DFT results

Ba2PdAu (P21/m) / DFT-r2SCAN / density: 7.43 g/cm³ / energy above competing phases: -6 meV/atom / cohesive energy: 3.58 eV/atom / states at Fermi level: 0.60 per eV per atom
AlCs3Te3 (P2_1/c) / r2SCAN+rVV10 / formation energy: -1.2 eV per atom
Au3Pd2Sm (Imm2) / DFT (LDA) / density: 14.95 g/cm³ / states at Fermi level: 0.22 per eV per atom
tribarium silicate (I4/mcm) / DFT-PBEsol / volume: 16 Å³ per atom [experimental value: volume 16.62 Å³/atom (diffraction)]
Cs3Rb4GdO5 (P1) / DFT-r2SCAN / volume: 26 Å³ per atom
Ba2BiInO6 (C2/m) / DFT-r2SCAN / formation energy: -2.1 eV per atom
Ce in a {Y12}[Sc6Al2](Al12)O48 host / VASP (PBE) / lattice constant of the host: 12.346 Å / emission energy: 2.461 eV / vibrational width at 300 K: 233 meV
LiAlSiO4 (Imma) / DFT-r2SCAN / net magnetic moment: 0.0 μB per atom
Rh3Au/Os(0001) at −2% strain, 110 °C, 10000 Pa / our DFT code (PBE) (remark: counted from water less hydrogen) / energy of adsorbed O: 0.74 eV
HKMG stack (TiC gate, 2.5 nm HfO2 HK, 0.7 nm SiO2 IL, contact plane containing 4 Al, O plane containing 3 N) / PBEsol rigid separation / work of separation: 6.13 J/m²
LaMg2Sc (Fm-3m) / DFT-r2SCAN / density: 3.54 g/cm³ / energy above competing phases: 47 meV/atom / cohesive energy: 2.91 eV/atom / states at Fermi level: 1.13 per eV per atom
LiIn(CO3)2 (R-3) / DFT-r2SCAN / net magnetic moment: 0.0 μB per atom
NpOSb (P4/nmm) / DFT-r2SCAN / formation energy: -2.2 eV per atom
Ga2La (I4_1/amd) / DFT-r2SCAN / density: 6.48 g/cm³ / cohesive energy: 4.00 eV/atom / states at Fermi level: 0.574 per eV per atom
Ge2LaPt (Immm) / DFT-r2SCAN / volume: 21 Å³ per atom
GdIO (P4/nmm) / r2SCAN+rVV10 / formation energy: -3.0 eV per atom